Computed values

crystal & symmetry & case & method & remark & result & experiment \\
\hline
CO2 & R-3m & - & OFR2 & - & average electron effective mass 0.77 m₀ & - \\
COTe & No. 160 & uniaxial strain ε = +2% along [11-20] & vdW-DF-cx & - & average volume per atom 28.1 A^3/atom & - \\
ordered Sn0.5Si0.5P & No. 122 & - & DFT (PBEsol) & - & DOS within ~0.2 eV of E_F 0.119 states/eV per atom & - \\
AlPt2Ti & No. 123 & - & DFT (PBEsol) & without LO-TO splitting & ω_max(Γ) 344 cm-1 & - \\
Au4TaMg3 & No. 123 & cell parameters taken from Mg3HfAu4 & HSE06 hybrid DFT & - & DOS within ~0.2 eV of E_F 0.387 states/eV per atom; shear modulus (VRH average) 34.19 GPa; modulus of elasticity (Hill average) 90.47 GPa; single-crystal elastic constant C11 100.3 GPa; single-crystal elastic constant C12 76.51 GPa; single-crystal elastic constant C13 74.51 GPa & - \\
C6H11NO2 & No. 33 & under an applied pressure of 4 GPa & r2SCAN meta-GGA & - & average electron effective mass 1.88 m₀ & - \\
PtBa2O2F2 & No. 139 & ε_biax = -3.6% in the (110) plane & MN15-L & - & calculated E_g 0.00 eV & - \\
cubic Hf3N4 & No. 220 & uniaxial strain ε = +1.2% along [111] & MGGAC & - & calculated direct gap E_g,dir 1.577 eV & unstrained Hf3N4 (cubic (c-Hf3N4), I-43d): band gap 1.8 eV \\
Co6MoTi & No. 187 & ε_biax = -1% in the (0001) plane & DFT (PBEsol) & - & average volume per atom 10.9 A^3/atom & - \\
Sn4Si9C & No. 8 & uniaxial strain ε = +0.8% along [001] & DFT (PBEsol) & - & ΔE vs. the undeformed cell 0.606 meV per atom; uniaxial stress (+ tensile, − compressive) 1.133 GPa & - \\
CsAsCl6 & No. 216 & cell parameters taken from CsVCl6 & r2SCAN meta-GGA & - & average electron effective mass 0.71 m₀ & - \\
S & No. 139 & - & optB88-vdW & - & DOS within ~0.2 eV of E_F 0.343 states/eV per atom; mean Fermi speed 8.385 10⁵ m/s & - \\
Ti2Mn2CSi2 & No. 139 & - & HSE06 hybrid DFT & doubtful & frequency of the lowest Γ-point optical mode (negative values denote imaginary frequencies) 165.7 cm-1 & - \\
VWNb2S8 & No. 25 & - & r2SCAN-L & doubtful & electron spin polarization in an energy window around E_F -27.36 % & - \\
MnSeSN3Cl2 & No. 2 & - & r2SCAN+rVV10 & doubtful & average electron effective mass 2.63 m₀ & - \\
Ba4Rh2AuZn & P-6m2 & - & r2SCAN meta-GGA & - & DOS within ~0.2 eV of E_F 0.775 states/eV per atom & - \\
SnGd3N & No. 221 & - & optPBE-vdW & - & net magnetic moment μ 4.21 μB per atom & - \\
C4H4Br2 & No. 2 & cell parameters taken from C4H4I2 & r2SCAN+D4 & doubtful & harmonic mean of the directional hole effective masses 4.127 m₀ & - \\
Nb2MnPd9 & P4/mmm & - & DFT (PBEsol) & - & average volume per atom 14.8 A^3/atom & - \\
Zn6PbTe7 & No. 160 & cell parameters taken from CdZn6Te7 & r2SCAN meta-GGA & - & avg. NN distance r_NN 2.639 Å; mean bond length between the Pb site and its 4 nearest neighbours 3.059 Å & - \\
Co3Ru2Si10 & No. 166 & - & MACE-MPA-0 (machine-learned potential) & - & E_f -0.39 eV atom⁻¹ & - \\
C6H4S4 & No. 14 & under an applied pressure of 6 GPa & mTASK & - & average electron effective mass 0.87 m₀ & - \\
monoclinic NbLaO4 & - & - & HISS & - & calculated E_g 6.08 eV & optical gap 4.35 eV (from a fit that allows for excitons, at an unstated temperature, by diffuse reflectance, on a powder) \\
Pd6In2B & No. 225 & - & DFT (PBEsol) & - & frequency of the lowest Γ-point optical mode (negative values denote imaginary frequencies) 61.90 cm-1 & - \\
AuEu & No. 63 & ε_biax = -1.6% in the (001) plane & r2SCAN meta-GGA & - & calculated E_g 0.00 eV & - \\
TiCu2N2 & No. 164 & - & RPA@r2SCAN & - & E_f -0.37 eV atom⁻¹ & - \\
KBrF2 & No. 166 & - & DFT (PBEsol) & - & frequency of the lowest Γ-point optical mode (negative values denote imaginary frequencies) 96.35 cm-1 & - \\
Mo2W & No. 2 & under an applied pressure of 5 GPa & EAM (force field) & - & average volume per atom 15.5 A^3/atom & - \\
SnCd4Se2Te3 & No. 166 & - & DFT (PBEsol) & doubtful & DOS within ~0.2 eV of E_F 0.255 states/eV per atom & - \\
ordered Sr0.25Ca0.75Ag & No. 156 & - & HISS & - & DOS within ~0.2 eV of E_F 0.473 states/eV per atom & - \\
Ba3Lu2S6 & I4/mmm & - & MACE-MPA-0 (machine-learned potential) & - & frequency of the lowest Γ-point optical mode (negative values denote imaginary frequencies) -39.51 cm-1 & - \\
VKCs2Br6 & No. 225 & ferromagnetic & mTASK & - & electron spin polarization in an energy window around E_F 99.99 %; maximum local spin moment 2.215 Bohr magnetons & - \\